First-principles data

MoGeSi (102) [Pnma], slab: large | RPBE | H adsorption energy (RPBE): -0.13 eV | N adsorption energy (RPBE): -0.44 eV | difference in energy of adsorption (H minus N) at the GGA-RPBE level: 0.31 eV
GaFeNi2 [P4/mmm] | r²SCAN | largest atomic magnetic moment: 2.96 Bohr magnetons | μ0M: 0.98 T | absolute spin polarisation at the Fermi level: 8 % | energy gain of the FM state over the most stable alternative spin configuration: 14 meV per magnetic atom; vs measured: GaFeNi2 (orthorhombic martensite): saturation moment per atom = 0.792 μB (5 K)
Co2Cu12Te13 [P1] | r²SCAN (remark: the magnetic order is undecided) | largest atomic magnetic moment: 2.08 Bohr magnetons | μ0M: 0.00 T | absolute spin polarisation at the Fermi level: 0.00 % | energy gain of the FM state over the most stable alternative spin configuration: -2 meV per magnetic atom
In2AsP [I-42d] | r2SCAN+rVV10 | magnetization M: 0.00 μB per atom
Al4Pt2Na [R-3m] | GGA-PBEsol | V/N: 17.6 Å³ per atom
4H-SiC | r²SCAN | clamped-ion permittivity ε∞ computed with the r2SCAN functional: 6.62; vs measured: electronic permittivity = 6.56 (4-layer polytype, in the basal plane, long-wavelength limit of Cauchy fit to measured indices)
Tb2PbI2 [P-3m1] | DD-r2SCANH (remark: 4f levels left out) | Eg^dir − Eg (DD-r2SCANH): 0.54 eV
RbNa2VO4 [I-42m] | r²SCAN | magnetization M: 0.00 μB per atom